DFT results

At the DFT-PBEsol level, SrCaAg2As2(11-20) (P-3m1) (8.9 Å thick) shows an ionisation energy of 3.56 eV. According to vdW-DF-cx, Sr substituting for Zr in 1T-ZrTe2 (P-3m1) (1 in 9) (remark: doubtful) has a near-Fermi-level density of states (DOS, window half-width ≈ 0.4 eV) of 0.324 states/eV per atom. At the r²SCAN+rVV10 level, a B atom occupying a Zn lattice site in Ba2ZnO3 (C2/c, no. 15) (site fraction 1/4) (remark: doubtful: it includes the strain energy of another functional's geometry) shows an energy of substitution of 0.03 eV. At the optB86b-vdW level, CoWP2(11-20) (P6_3/mmc) (8.2 Å thick) shows a near-Fermi-level density of states (DOS, window half-width ≈ 0.2 eV) of 0.679 states/eV per atom. At the DFT-HSE06 level, substitutional bromine on the selenium site (BrSe) in Hf4AlC2Se (P-6m2) (1-in-4 replacement) shows a near-Fermi-level density of states (DOS, window half-width ≈ 0.4 eV) of 0.205 states/eV per atom. At the HISS level, Au3Cu (Cmmm) shows a cell volume per atom of 16.1 Å³/atom. Experiment gives Au3Cu (Pm-3m) a volume of 17.07 Å³/atom (diffraction). According to OFR2, substitutional aluminum on the nickel site (AlNi) in β1-trinickel silicide (1-in-24 replacement) (remark: doubtful: it includes the strain energy of another functional's geometry) has an energy of substitution of -0.19 eV. At the GW (G₀W₀@r²SCAN) level, substitutional selenium on the phosphorus site (SeP) (site 2 of 2) in RbP2H3O6 (P-1) (1-in-4 replacement) shows a computed largest energy gap near the Fermi level of 4.334 eV and a computed occupied-unoccupied gap of 4.334 eV. At the PET-OMAD-S (machine-learned potential) level, MgScAu2 (P6_3/mmc) shows a bulk modulus of 105 GPa. According to DFT-PBEsol, CsCl-type SmRh has a cell parameter a of 3.417 Å, a D_calc of 10.54 g cm⁻³, a mean nearest-neighbour (NN) spacing of 2.960 Å and a closest atom–atom distance of 2.960 Å. Experiment gives SmRh (Pm-3m) a = 3.464 Å (CsCl type). At the SOGGA level, Cu2HgSnSeS3 (Cm) shows an energy relative to the composition-weighted average of Cu2HgSnSe4 and Cu2HgSnS4 in their I-42m forms of 2.173 meV per atom. According to TM, TiPt2Cu(1 1 0) (P4/mmm) (6.8 Å thick) has a computed energy band gap of 0.00 eV.